First-principles data

Formula, Symmetry, expt., Theory, Atomic volume [A^3/atom]
skippenite (Bi2Se2Te), R-3m, volume 29.43 Å³/atom (diffraction), PBE+D3(BJ), 29.9